First-principles data

We ran rev-vdW-DF2 on ZrNI (space group R-3m, No. 166) and found that its volume is 21 Å³ per atom.

We ran r2SCAN+rVV10, averaged at 300 K on Ba2TiSnO6 (space group Fm-3m) and found that its average effective mass of holes is 1.90 m_0.

We ran r²SCAN on Sr3Pd2Bi2S (space group R-3m, No. 166) and found that its r.m.s. velocity on the Fermi surface is 5.47 10⁵ m/s and its plasma frequency anisotropy ω_p,mid/ω_p,min is 9.8.

We ran HSE06 on Cs2RbCl3F12 (space group C2/m, No. 12) and found that its calculated energy gap is 5.9 eV.

We ran PBEsol on Li3Cu2SbO6 (space group C2/m, No. 12) (compare: mixture) and found that its volume V from the PBE functional revised for solids (PBEsol) is 9.70 Å³ per atom, its E_form at the PBEsol level is -1.417 eV per atom and its largest atomic magnetic moment calculated with the PBEsol functional is 0.56 Bohr magnetons.

We ran HSE06 on Ba2YCl7 (space group P21/c, No. 14) and found that its calculated minimum direct band gap is 6.21 eV.

We ran HSE06 on CuAlAsI (space group Pmm2, No. 25) and found that its calculated energy gap is 1.2 eV.

When Ba8CaTe3O18 (space group C2/c) is calculated with r²SCAN, the calculated minimum direct band gap is 4.10 eV.

We ran r2SCAN, of the electrons alone, at long wavelengths on Hf(CN2)2 (space group C2/c, No. 15) and found that its birefringence Δn is 0.806 and its refraction index is 2.053.

We ran r²SCAN on Ir2BeAl (space group Fm-3m) and found that its ρ is 14.30 g/cc, its energy above the convex hull of competing phases is 23 meV atom⁻¹, its cohesive energy is 6.24 eV per atom and its electronic density of states at the Fermi level N(E_F) is 0.21 per eV per atom.

We ran PBE on Ti2B2O (space group P-6m2, No. 187) (compare: mixture) and found that its DFT-PBE energy gap E_g is 0.00 eV.

When ordered LuOI0.5Br0.5 (space group Pmm2, No. 25) is calculated with rev-vdW-DF2, the volume is 24 Å³ per atom.

We ran r2SCAN+rVV10 on Ag2GaBSe4 (space group Pc, No. 7) and found that its heat of formation is -0.3 eV per atom.

When Sr3SnSeS3 (space group Cm, No. 8) is calculated with HSE06, the calculated energy gap is 1.3 eV.

When CaTh2N2Se2 (space group R-3m, No. 166) is calculated with r²SCAN, the net magnetization is 0.0 μB/atom.

When BiNbSe2 (space group P-6m2, No. 187) is calculated with r2SCAN+rVV10, the net magnetization is 0.0 μB/atom.

When Mg3Ag12Cd3Al2 (space group R-3m) is calculated with r²SCAN, the ρ is 8.29 g/cc, the energy above the convex hull of competing phases is 17 meV atom⁻¹, the cohesive energy is 2.60 eV per atom and the electronic density of states at the Fermi level N(E_F) is 0.25 per eV per atom.

We ran r2SCAN+rVV10, averaged at 300 K on BaSe2 (space group C2/c, No. 15) and found that its average effective mass of holes is 1.62 m_0.

When Tc2Rh (space group Cmcm, No. 63) is calculated with time-dependent LDA, the main EELS peak energy (TDDFT) is 29.1 eV.

When USi3 (space group Pm-3m, No. 221) is calculated with PBE, the calculated energy gap is 0.0 eV. In the lab, it shows a band gap of 0 eV (a metal, no gap).

When LaZnGeH (space group P3m1, No. 156) is calculated with r²SCAN, the heat of formation is -0.8 eV per atom.

We ran r²SCAN on ThPa3Co4Sn4 (space group P-62m, No. 189) and found that its largest local moment is 0.89 Bohr magnetons, its magnetization is 0.01 T, its magnitude of the spin polarisation of the Fermi-level density of states is 15 % and its magnetic energy difference ΔE = E_other − E_FM (lowest-energy other order) is -9 meV per magnetic atom.

We ran r²SCAN on yavapaiite-type BaZr(PO4)2 and found that its highest Γ-point phonon frequency without LO–TO splitting is 1191 cm⁻¹, its Raman shift of the strongest line from 120 to 400 cm⁻¹ is 334 cm⁻¹, its dS/dΩ of the strongest Raman line within 120–400 cm⁻¹ is 55.5 10⁻⁹ per cm and steradian, its total Raman scattering efficiency in the 120–400 cm⁻¹ range (excluding LO modes) is 113.4 10⁻⁹ per cm and steradian and its area of the dominant Raman band in the 120–400 cm⁻¹ window normalised to the whole-spectrum area is 20 %.

When CaHf2N3 (space group P63/mmc, No. 194) (wavelength: 633, thickness: 10) is calculated with PBEsol, from the optical spectrum, the intraband plasma energy ħω_p is 4.45 eV.